At the WC level, tetragonal Ti3Pt3Ge2Si (space group I-4m2, #119) shows a cell volume per atom of 17.1 Å³/atom. At the DFT (LDA) level, tetragonal CsRbHgGeSe4 (space group I-4, #82) shows a cell volume per atom of 31.1 Å³/atom. At the DFT-PBEsol level, monoclinic lithium lutetium tantalum oxide LiLu2TaO6 (space group P21/c, #14) shows a cell volume per atom of 11.5 Å³/atom. According to DFT-r2SCAN, tetragonal Ag5BrI4 (space group I4/mmm, #139) has a cell volume per atom of 27.9 Å³/atom. According to DFT (LDA), cubic WMoNiAl intermetallic (space group F-43m, #216) has a cell volume per atom of 13.7 Å³/atom. At the r2SCAN+D3(BJ) level, 4H-tin(IV) sulfide (space group P63mc, #186) (pressurized to 4 GPa) shows a cell volume per atom of 20.9 Å³/atom. At the DFT-PBEsol level, trigonal indium aluminum antimonide InAlSb2 (space group P3m1, #156) (under biaxial strain of +3% in the (11-20) plane) shows a cell volume per atom of 33.0 Å³/atom. According to LAK, L12 Ni3Mn has a cell volume per atom of 11.9 Å³/atom. In experiments on it, the volume is 11.60 Å³/atom (diffraction). According to r2SCAN+D3(BJ), monoclinic MgSnO3 (magnesium metastannate) (space group P21/m, #11) (under biaxial strain of -3% in the (001) plane) has a cell volume per atom of 13.0 Å³/atom. At the DFT-PBEsol level, Ba3Ca5Cd2 (space group P1) shows a cell volume per atom of 39.9 Å³/atom. At the DFT-HSE06 level, rhombohedral scandium lead antimonide Sc2PbSb (space group R-3m, #166) shows a cell volume per atom of 25.9 Å³/atom. According to BEEF-vdW, HfTiSe2Te2 (space group P-3m1) (+1% uniaxial strain along [11-20]) has a cell volume per atom of 27.5 Å³/atom. According to PET-OMat-S (machine-learned potential), tetragonal Ga4Pb intermetallic (space group I4/m, #87) has a cell volume per atom of 22.0 Å³/atom. According to r2SCAN+rVV10, hexagonal scandium cobalt aluminum germanide Sc3CoAl3Ge2 (space group P-62m, #189) has a cell volume per atom of 16.7 Å³/atom. At the DFT-r2SCAN level, tetragonal silver copper indium selenide AgCuIn2Se4 (space group I-42m, #121) shows a cell volume per atom of 26.2 Å³/atom. According to PET-OMat-S (machine-learned potential), orthorhombic calcium nickel silicide CaNi2Si (space group Pmmn, #59) has a cell volume per atom of 16.9 Å³/atom. In the lab, CaNi2Si (P63/mmc) shows a volume of 17.16 Å³/atom (diffraction).